{"compound": "tetragonal ordered Hf0.6Ti0.4O2", "space_group": "I4/mmm, tetragonal", "system": "on the lattice of Hf3Zr2O10", "method": "DFT-r2SCAN", "theoretical minimum vertical band gap [eV]": 1.716}
{"compound": "SnGeO4", "space_group": "Cmmm", "system": "+2.4% uniaxial strain along [010]", "method": "rigid-ion Morse (force field)", "volume per atom [A^3/atom]": 10.8}
{"compound": "tetragonal Ge2VO4", "space_group": "P4_2/mbc, tetragonal", "method": "PBE+U", "formation energy [eV/atom]": -1.96}
{"compound": "tetragonal HfSnPb2O6", "space_group": "P4/mmm, tetragonal", "method": "PBE0", "theoretical minimum vertical band gap [eV]": 4.330}
{"compound": "tetragonal NiVBa2O6", "space_group": "P4/mmm, tetragonal", "method": "PET-OMat-S (machine-learned potential)", "B0 [GPa]": 109}
{"compound": "monoclinic ScInO3", "space_group": "Cm, monoclinic", "method": "SevenNet-l3i5+D3(BJ) (machine-learned potential)", "remark": "without LO-TO splitting", "highest phonon wavenumber at q = 0 (without LO–TO splitting) [1/cm]": 637}
{"compound": "rutile-type CoF2", "system": "-1.5% biaxial strain in the (001) plane", "method": "PET-OMat-S (machine-learned potential)", "E_strain [meV atom⁻¹]": 2.355, "half-trace of the in-plane stress tensor (compression negative) [GPa]": -2.105}
{"compound": "tetrataenite (FeNi)", "system": "-0.5% biaxial strain in the (001) plane", "method": "CHGNet 0.3.0 (machine-learned potential)", "remark": "without LO-TO splitting", "highest phonon wavenumber at q = 0 (without LO–TO splitting) [1/cm]": 161}
{"compound": "hexagonal ReMoW2S8", "space_group": "P-6m2, hexagonal", "system": "at 1 GPa", "method": "r2SCAN+D3(BJ)", "theoretical band-gap energy [eV]": 0.00}
{"compound": "tetragonal MoHfSe5", "space_group": "I4mm, tetragonal", "method": "DFT-PBE", "theoretical band-gap energy [eV]": 0.00}
{"compound": "tetragonal AlZnAg6", "space_group": "P4/mmm, tetragonal", "method": "DFT-PBE", "remark": "doubtful: the k-mesh, or the interpolation on it, may be too coarse", "density of states N(E) averaged over approximately EF ± 0.2 eV [states/eV per atom]": 0.310}
{"compound": "hexagonal Ti2NbC2Si", "space_group": "P-6m2, hexagonal", "method": "PET-OMat-S (machine-learned potential)", "B0 [GPa]": 196}
{"compound": "hexagonal Ni5Sc", "space_group": "P6/mmm, hexagonal", "system": "-2.4% uniaxial strain along [0001]", "method": "DFT-PBE", "unit cell dimension a [Å]": 4.776, "c [Å]": 3.869, "ρ_calc [g/cc]": 7.351, "mean nearest-neighbour distance [Å]": 2.439, "shortest Sc nearest-neighbour distance [Å]": 2.758, "longest Sc–X distance (X = first-shell neighbor) [Å]": 3.073, "measured": "unstrained Ni5Sc (P6/mmm): a = 4.69, c = 3.887 Å (diffraction)"}
{"compound": "Ni2AsSb", "space_group": "P-6m2", "system": "at 8 GPa", "method": "DFT-PBE", "density of states N(E) averaged over approximately EF ± 0.2 eV [states/eV per atom]": 0.488, "average vF [10⁵ m/s]": 6.061}
{"compound": "orthorhombic ordered TiGa0.25Al0.75", "space_group": "Cmmm, orthorhombic", "method": "PET-OMAD-S (machine-learned potential)", "B0 [GPa]": 111}
{"compound": "Al4P2AsSb", "space_group": "R3m", "method": "GFN1-xTB (tight binding)", "volume per atom [A^3/atom]": 22.2}
{"compound": "tetragonal GaSc5N6", "space_group": "P4/mmm, tetragonal", "system": "+2% biaxial strain in the (001) plane, other dimensions held", "method": "DFT-PBE", "remark": "doubtful: the gap is so narrow that the bands may be crossed or inverted", "theoretical minimum vertical band gap [eV]": 0.113}
{"compound": "rhombohedral Ta2LiKO6", "space_group": "R3, rhombohedral", "system": "+3% uniaxial strain along [0001]", "method": "HSE06@PBE", "theoretical minimum vertical band gap [eV]": 4.650}
{"compound": "tetragonal Nb2O5", "space_group": "I4/mmm, tetragonal", "method": "HSE06@PBE", "theoretical band-gap energy [eV]": 2.90, "measured": "Nb2O5 (phase not stated): band gap 3.4 eV (n-type)"}
{"compound": "monoclinic Ni2TaHf2Si3", "space_group": "Cm, monoclinic", "method": "DFT-PBEsol", "density of states N(E) averaged over approximately EF ± 0.4 eV [states/eV per atom]": 0.439}
{"compound": "tetragonal ZrTiMg2O6", "space_group": "P4/mcc, tetragonal", "method": "DFT-PBEsol", "formation energy [eV/atom]": -2.78}
{"compound": "hexagonal ScTe", "space_group": "P6_3/mmc, hexagonal", "system": "-1.5% uniaxial strain along [11-20]", "method": "DFT-r2SCAN", "density of states N(E) averaged over approximately EF ± 0.2 eV [states/eV per atom]": 0.559, "E_strain [meV atom⁻¹]": 1.181, "axial stress under uniaxial loading (tensile positive) [GPa]": -0.985}
{"compound": "monoclinic Sc2GeHfO7", "space_group": "Cm, monoclinic", "method": "DFT-r2SCAN", "remark": "doubtful", "unit cell dimension a [Å]": 6.602}
{"compound": "SnSi2O6", "space_group": "C222", "method": "rigid-ion Morse (force field)", "volume per atom [A^3/atom]": 16.8}